Simulation summary

Calculations on tetragonal hafnia with PET-MAD-S 1.6 (machine-learned potential) yield an atomic volume of 11.1 Å³/atom. In the lab, HfO2 (P21/c) shows a volume of 11.53 Å³/atom (diffraction). With MACE-MPA-0 (machine-learned potential), we obtain for TaNb2P3 (Fdd2) an atomic volume of 15.5 Å³/atom.